Computed values

Formula	Symmetry	System	expt.	Functional	Remark	Result
TaNbC2	P-6, #174	+0.8% biaxial strain in the (0001) plane	-	PET-OMat-S (machine-learned potential)	-	strain energy per atom 2.534 meV per atom; average in-plane stress (tensile positive) 4.059 GPa
InCu2AuSn2	I4mm, #107	-	-	PBEsol	-	density 9.808 g/cm3; average nearest-neighbour interatomic distance 2.710 Å; lattice constant a 4.277 Å; c-axis lattice parameter 12.52 Å; mean bond length between the In site and its 10 nearest neighbours 2.898 Å
MnGeS2	C2/m, #12	-	-	MACE-MPA-0 (machine-learned potential)	-	V/N 19.0 Å³/atom
NaBaHfBiO6	P4/nmm, #129	-	-	PBE	doubtful	electron effective mass m* 0.37 m₀
kalsilite (KAlSiO4)	P6_3, #173	-2% biaxial strain in the (11-20) plane	-	HSE06@PBE	-	calculated smallest direct gap 6.444 eV
HfSnSe4	P-3m1	-	-	r2SCAN+rVV10	-	enthalpy of formation -0.99 eV/atom
zirconium disulphide (ZrS2)	-	two-dimensional structure, +4.8% uniaxial strain in its plane, at right angles to a shortest lattice vector	-	r2SCAN	-	electron affinity χ 5.18 eV
rock-salt tin(II) selenide	Fm-3m, #225	-	volume 27.27 Å³/atom (diffraction)	LDA	-	V/N 25.7 Å³/atom
Cs2CuInI6	Fm-3m, #225	-	-	PET-MAD-S 1.6 (machine-learned potential)	without LO-TO splitting	maximum zone-center phonon frequency (no LO-TO splitting) 126 cm^-1
ilmenite TiFeO3	R-3, #148	-	-	LDA	-	magnetic moment 0.80 μ_B/atom
AgAu3O2	R-3m, #166	-0.75% biaxial strain in the (0001) plane	-	TPSS	-	electron effective mass m* 0.81 m₀
SnSi5C6	P3m1, #156	-	-	PBEsol	-	lattice constant a 3.159 Å; c-axis lattice parameter 15.58 Å; density 4.083 g/cm3; average nearest-neighbour interatomic distance 1.899 Å
Sr2ZrSnO6	Amm2	-	-	SevenNet-l3i5 (machine-learned potential)	-	V/N 14.3 Å³/atom
PbSnTe2	Pmma, #51	+0.5% biaxial strain in the (001) plane	-	PET-OMat-S (machine-learned potential)	-	strain energy per atom 0.270 meV per atom; average in-plane stress (tensile positive) 0.254 GPa
ZrTi3Si4	Pm, #6	-	-	vdW-DF-cx	-	V/N 15.5 Å³/atom
barium sulphate (BaSO4)	Cmcm, #63	-	BaSO4 (Pnma): volume 14.44 Å³/atom (293 K, diffraction)	LDA	-	V/N 15.9 Å³/atom
hexagonal cadmium(II) selenide	-	-	hole mass 0.6 m_e	WC	-	hole conductivity effective mass (directional harmonic mean) 0.150 m₀
ScInAlN3	P3m1, #156	+5.4% shear strain between [1-100] and [0001]	-	AM05	-	hole conductivity effective mass (directional harmonic mean) 0.567 m₀
TaSi3Ge4	P-43m	-	-	PET-OMat-S (machine-learned potential)	-	longitudinal acoustic velocity (polycrystalline average) 4.584 km/s; transverse sound velocity v_t of the polycrystalline aggregate 2.331 km/s; Debye temperature Θ_D from the average sound velocity 272.5 K
Re4S3Se3Te2	Pm, #6	-	-	PBE+D3(BJ)	-	mean bond length between the Re site and its 6 nearest neighbours 2.538 Å
Nb2MoRu3Si3	Amm2, #38	-	-	PET-OMAD-S (machine-learned potential)	-	minimum optical phonon frequency ω_min at the Γ point (imaginary modes negative) 98.91 cm^-1
Pb3F5I	Cmc2_1, #36	at 4.5 GPa	-	PBEsol	-	V/N 18.1 Å³/atom
HgAlGaSe4	I-4	-	-	r2SCAN	-	enthalpy of formation -0.72 eV/atom
LiSb2	Cmcm, #63	-	-	PBEsol	doubtful	near-Fermi-level density of states (DOS, window half-width ≈ 0.2 eV) 0.396 states/eV per atom